Q: What does PET-OMat-S (machine-learned potential) give for CoCuAl₂ (space group Cmme) (remark: without LO-TO splitting)?
A: The highest optical phonon frequency at Γ is 501 cm^-1.

Q: What does PBEsol give for LaNiCuGa (space group R3m) ([11̄00] axis strained uniaxially by +1.5%) (remark: without LO-TO splitting)?
A: The highest optical phonon frequency at Γ is 236 cm^-1.

Task: estimate the BEEF-vdW result for Hf₅Co (space group P4/mmm) (remark: without LO-TO splitting).
Answer: highest optical phonon frequency at Γ 161 cm^-1

Q: What does WC give for 2H-Si ([0001] axis strained uniaxially by -0.5%) (remark: without LO-TO splitting)?
A: The highest optical phonon frequency at Γ is 514 cm^-1.
In the lab, unstrained Si (4-layer polytype, P63/mmc) shows a highest zone-centre phonon of 516 cm⁻¹ (powder, Raman at room temperature).

Task: estimate the PET-MAD-S 1.6 (machine-learned potential) result for ZrTa₂NbB₄ (space group Pmm2) (remark: without LO-TO splitting).
Answer: highest optical phonon frequency at Γ 650 cm^-1

Task: estimate the r2SCAN result for Ag₂InGaTe₄ (space group I4̄) (remark: without LO-TO splitting).
Answer: highest optical phonon frequency at Γ 194 cm^-1

Q: What does CAM-B3LYP give for Rb₂AuBr (space group Cmcm) (remark: without LO-TO splitting)?
A: The highest optical phonon frequency at Γ is 100 cm^-1.

Task: estimate the HSE06 result for Ta₃Li₂ (space group I4/mmm) (remark: without LO-TO splitting).
Answer: highest optical phonon frequency at Γ 411 cm^-1

Task: estimate the r2SCAN result for Hf₃NbNi₂ (space group Fmm2) (remark: without LO-TO splitting).
Answer: highest optical phonon frequency at Γ 251 cm^-1

Task: estimate the PET-OMat-S (machine-learned potential) result for CaLaCoNi (space group Amm2) (remark: without LO-TO splitting).
Answer: highest optical phonon frequency at Γ 228 cm^-1

Task: estimate the optPBE-vdW result for AlB2-type ZrB2 (space group P6/mmm) (+4.5% shear strain between [0001] and [1-100]) (remark: without LO-TO splitting).
Answer: highest optical phonon frequency at Γ 753 cm^-1

Task: estimate the PET-MAD-S 1.6 (machine-learned potential) result for RbSr2O6At (space group R-3) (remark: without LO-TO splitting).
Answer: highest optical phonon frequency at Γ 631 cm^-1

Task: estimate the LDA result for Ga4SnBi2Se (space group I-42m) (remark: without LO-TO splitting).
Answer: highest optical phonon frequency at Γ 219 cm^-1

Task: estimate the PBEsol result for TlMgRhI₆ (space group P312) (remark: without LO-TO splitting).
Answer: highest optical phonon frequency at Γ 221 cm^-1

Task: estimate the PBEsol result for 6H-ZnS (space group P6₃mc) (at 1.5 gigapascals) (remark: without LO-TO splitting).
Answer: highest optical phonon frequency at Γ 346 cm^-1
In the lab, ZnS (F-43m) at ambient pressure shows a highest zone-centre phonon of 278 cm⁻¹ (at 16 K, by Raman scattering).

Task: estimate the PBEsol result for Sc₃O₄Br (space group P4/mmm) (remark: without LO-TO splitting).
Answer: highest optical phonon frequency at Γ 604 cm^-1

Q: What does LDA give for HfNb₂S₆ (space group P3̄1m) (remark: without LO-TO splitting)?
A: The highest optical phonon frequency at Γ is 378 cm^-1.

Task: estimate the PET-MAD-S 1.6 (machine-learned potential) result for LaScIr (space group P4/nmm) (remark: doubtful: it relaxed to a cell whose proportions differ from the given one's by over 8%; without LO-TO splitting).
Answer: highest optical phonon frequency at Γ 252 cm^-1

Task: estimate the r2SCAN result for PdSb₂ (space group Pnnm) (remark: without LO-TO splitting).
Answer: highest optical phonon frequency at Γ 201 cm^-1

Task: estimate the PET-OMAD-S+D3(BJ) (machine-learned potential) result for In3GaAl2P6 (space group P-4m2) (remark: without LO-TO splitting).
Answer: highest optical phonon frequency at Γ 447 cm^-1

Task: estimate the EAM (force field) result for Ni₅Ag (space group P4/mmm) (in the Ni₅Cu lattice) (remark: without LO-TO splitting).
Answer: highest optical phonon frequency at Γ 343 cm^-1

Q: What does HSE06+D3 give for In₂TeS₄ (space group C2/m) (remark: without LO-TO splitting)?
A: The highest optical phonon frequency at Γ is 360 cm^-1.

Task: estimate the MACE-MPA-0 (machine-learned potential) result for Ba2SnGe (space group Amm2) (+0.75% biaxial strain in the (001) plane) (remark: without LO-TO splitting).
Answer: highest optical phonon frequency at Γ 141 cm^-1

Q: What does AM05 give for TiSe₂ (space group P4₂/mnm) (remark: without LO-TO splitting)?
A: The highest optical phonon frequency at Γ is 321 cm^-1.

Task: estimate the r2SCAN+D3(BJ) result for TiZr₄S₃Se₇ (space group P3m1) (remark: without LO-TO splitting).
Answer: highest optical phonon frequency at Γ 331 cm^-1

Q: What does r2SCAN give for Cs2CoS2F (space group P-3m1) (remark: without LO-TO splitting)?
A: The highest optical phonon frequency at Γ is 335 cm^-1.

Task: estimate the r2SCAN+D3(BJ) result for B₂S₃ (space group Cmc2₁) ([100] axis strained uniaxially by -0.5%) (remark: without LO-TO splitting).
Answer: highest optical phonon frequency at Γ 729 cm^-1

Task: estimate the PBEsol result for CsPbTlCl₆ (space group P312) (biaxially strained by +2% in the (112̄0) plane) (remark: without LO-TO splitting).
Answer: highest optical phonon frequency at Γ 234 cm^-1

Q: What does PBEsol+D3 give for SbNS₂Cl₆ (space group Immm) (at 2 gigapascals) (remark: without LO-TO splitting)?
A: The highest optical phonon frequency at Γ is 1519 cm^-1.

Task: estimate the PBEsol result for R-phase BiFeO₃ (biaxially strained by -3% in the (0001) plane) (remark: without LO-TO splitting).
Answer: highest optical phonon frequency at Γ 595 cm^-1
As measured, unstrained BiFeO3 (R3c) has a highest zone-centre phonon of 598.84 cm⁻¹ (E mode, highest Raman-active mode).

Task: estimate the SevenNet-0+D3(BJ) (machine-learned potential) result for KRb₃Sr₄Bi₄ (space group I4mm) (biaxially strained by +2.4% in the (001) plane) (remark: doubtful: it relaxed to a cell whose proportions differ from the given one's by over 8%; without LO-TO splitting).
Answer: highest optical phonon frequency at Γ 107 cm^-1

Task: estimate the SevenNet-0+D3(BJ) (machine-learned potential) result for Sr₄Sb₂O (space group I4mm) (remark: doubtful; without LO-TO splitting).
Answer: highest optical phonon frequency at Γ 297 cm^-1